Calculated properties

monoclinic Mg3Hg3S4Se2 [Cm] was studied in SevenNet-l3i5 (machine-learned potential), where its volume equals 22.7 Å³ per atom.
Li2HfMoO6 [C2] was studied in PET-OMAD-S (machine-learned potential), where its volume equals 12.1 Å³ per atom.
In experiments on Ti2Pd (I4/mmm), the volume is 16.00 Å³/atom (diffraction). MoSi2-type Ti2Pd was studied in PBE, where its volume equals 16.2 Å³ per atom.
When Ag (Fm-3m) is measured, the volume is 17.06 Å³/atom (diffraction). Within PBEsol, bcc silver is found to have a volume of 16.8 Å³ per atom.
Measurements on unstrained KCu2NbSe4 (Ama2) find a volume of 25.42 Å³/atom (diffraction). orthorhombic KCu2NbSe4 [Ama2] (ε_biax = -0.8% in the (001) plane) was studied in MACE-MPA-0 (machine-learned potential), where its volume equals 27.2 Å³ per atom.
orthorhombic CrFeAs2 [Pmc21] was studied in PBEsol, where its volume equals 13.4 Å³ per atom.
1T-hafnium diselenide was studied in PBE+D3(BJ), where its volume equals 24.3 Å³ per atom.
Within PET-OMAD-S (machine-learned potential), orthorhombic ZrTi7Si8 [Pmmm] is found to have a volume of 14.5 Å³ per atom.
monoclinic MgPdTe4 [P21/c] (ε_biax = +0.5% in the (010) plane) was studied in PBEsol, where its volume equals 26.5 Å³ per atom.
When NiFe (P4/mmm) at ambient pressure is measured, the volume is 11.49 Å³/atom (diffraction). L10 NiFe (P = 9 GPa) was studied in PET-OMat-S (machine-learned potential), where its volume equals 10.2 Å³ per atom.
Within PBE, tetragonal TbPtNiSi2 [P4/nmm] is found to have a volume of 15.9 Å³ per atom.
hexagonal Ca2SSe [P-6m2] was studied in PBEsol, where its volume equals 29.1 Å³ per atom.
Experimentally, unstrained NiGe (Pnma) has a volume of 13.40 Å³/atom (diffraction). Within PET-OMAD-S (machine-learned potential), orthorhombic nickel germanide [Pnma] (ε_biax = +0.75% in the (001) plane) is found to have a volume of 13.2 Å³ per atom.
Ti2TaNbCo8 [R3m] was studied in PBE, where its volume equals 12.4 Å³ per atom.
Within PBEsol, tetragonal Ca2TiNbO6 [P4/mmm] is found to have a volume of 12.0 Å³ per atom.
Within PBE, tetragonal V3C2F [P-4m2] (ε_biax = +1.2% in the (001) plane) is found to have a volume of 10.5 Å³ per atom.